{"compound": "BiIS", "space_group": "P4/nmm", "method": "HSE06 hybrid DFT", "calculated least direct gap [eV]": 1.05, "expt.": "BiIS (Pnma): smallest direct gap 1.63 eV (room-temperature photoluminescence peak)"}
{"compound": "SiB2O5", "space_group": "C2", "method": "r2SCAN+rVV10", "density [g/cm³]": 1.96, "energy above competing phases [meV/atom]": 59, "cohesive energy [eV/atom]": 6.66}
{"compound": "IrLuSi", "space_group": "Pnma", "method": "r2SCAN meta-GGA", "width of the hyperbolic range of photon energy [eV]": 0.00, "chroma C*": 2, "lightness L*": 71, "redness a*": 0.00, "yellowness b*": -2, "least plasma energy over polarisations [eV]": 1.95}
{"compound": "NaPd3TeCl", "space_group": "I4/mmm", "method": "r2SCAN+rVV10", "formation energy [eV/atom]": -0.78}
{"compound": "TaGe2", "space_group": "Fddd", "method": "r2SCAN+rVV10", "formation energy [eV/atom]": -0.03}
{"compound": "LiSbTe2", "space_group": "R-3m", "system": "temperature: 600, carriers: holes, doping: 19", "method": "derived from strained cells' stresses (r2SCAN+rVV10)", "speed of longitudinal sound [km/s]": 3.5}
{"compound": "HfP2Zn", "space_group": "P3m1", "method": "HSE06 hybrid DFT", "volume [Å³/atom]": 19.7}
{"compound": "CsLiO4W", "space_group": "P63", "method": "r2SCAN meta-GGA", "electronic permittivity": 2.50, "lowest optical vibration at Γ [cm⁻¹]": 16, "highest vibration at Γ, with the longitudinal shift [cm⁻¹]": 974}
{"compound": "InNbS2", "space_group": "P63/mmc", "method": "r2SCAN meta-GGA", "formation energy [eV/atom]": -1.04}
{"compound": "Ba2H2KN", "space_group": "R-3m", "method": "r2SCAN meta-GGA", "change of the mean refractive index with pressure [10⁻³ per GPa]": 25.36, "largest stress-optic coefficient [per TPa]": 76.68, "largest acousto-optic figure of merit for longitudinal sound [10⁻¹⁵ s³/kg]": 50.58, "largest Brillouin figure n⁷p²/ρv [10⁻⁹ m² s/kg]": 892.9}
{"compound": "L10 PtZn", "method": "phonons alone in PBEsol, at 300 K, with spin-orbit coupling", "phonon-limited resistivity at 300 K, with spin-orbit coupling [μΩ cm]": 3.55, "mean free path of electrons at 300 K, with spin-orbit coupling [nm]": 33.4}
{"compound": "Rb2NaBiF6", "space_group": "Fm-3m", "method": "HSE06 hybrid DFT", "calculated least direct gap [eV]": 6.52}